Computed values

compound, space group, system, method, remark, result, expt.
MgAg2, Cmcm, "(001) surface, 9.5 Å film", GGA-PBEsol, -, density of states within about 0.2 eV of the Fermi level 0.313 states/eV per atom, -
CdHgS2, R3m, "(11-20) surface, 8.3 Å film", HSE06@PBE, -, ionization potential 6.4 eV, -
SnO2, "P3121, No. 152", "(0001) facet, 6.4 Å thick film", GGA-PBE, -, ionization potential 8.0 eV, "SnO2 (rutile, P42/mnm): ionisation energy = 8.5 eV"
Pb2RbPBr2, "P-6m2, No. 187", "point defect Ge_{P}, substituted fraction x = 1/4", r2SCAN meta-GGA, "doubtful: the moment doesn't fit the electron count, so bands are partly filled on this k-mesh", net spin moment of the cell 0.557 μB; largest spin moment on one atom 0.072 μB, -
MgPb2SeTe2, "I4mm, No. 107", "(110) facet, 9.4 Å thick film", GGA-PBE, -, surface energy 0.2 J/m², -
Ti2CN, "P4/mmm, No. 123", -, GGA-PBEsol, -, density of states within about 0.2 eV of the Fermi level 0.318 states/eV per atom; mean Fermi velocity 5.920 10⁵ m/s, -
NiCoSi2, "P4/mmm, No. 123", "(110) facet, 9.8 Å thick film", SevenNet-0 (machine-learned potential), -, surface energy 0.4 J/m², -
In, -, "(110) surface slab, thickness of about 10 Å, with substitution of the outermost In by Li", GGA-PBE, -, density of states within about 0.2 eV of the Fermi level 0.416 states/eV per atom, -
MoP2, "Cmc21, No. 36", -, DFT-LDA, doubtful: it includes the strain energy of another functional's geometry, formation energy -0.6 eV per atom, -
ordered HgS0.5Se0.5, "P-4m2, No. 115", "neutral point defect V_{Se}, vs. pure elements, 32 atoms/cell", SCAN, doubtful: it includes the strain energy of another functional's geometry, formation energy 1.4 eV, -
Ba2NbTiO6, P4/mmm, "neutral O vacancy (next to 1 Nb and 1 Ti), 30-atom cell, from the pure elements", vdW-DF-cx, doubtful: it includes the strain energy of another functional's geometry, formation energy 6.8 eV, -
AlIrRuTi, "P4mm, No. 99", "neutral point defect Ti_{Al}, 32-atom supercell", GGA-PBEsol, -, net spin moment of the cell 0.942 μB; largest spin moment on one atom 0.097 μB, -
BiSbTe3, "C2/m, No. 12", "atomically thin sheet, 2 monolayers", PBEsol+D3, -, calculated smallest direct gap 0.523 eV, -
ordered Cs0.25Rb0.75Cl, "Im-3m, No. 229", -, r2SCAN meta-GGA, -, mean electron effective mass 0.37 electron masses, -
V2CB, -, "(110) film, about 8 Å thick ({100} on the underlying cubic axes), with Ti for the outermost V", GGA-PBE, -, work function 4.6 eV, -
NbC, "F-43m, No. 216", -, GGA-PBE, -, density of states within about 0.2 eV of the Fermi level 0.501 states/eV per atom; mean Fermi velocity 5.297 10⁵ m/s, -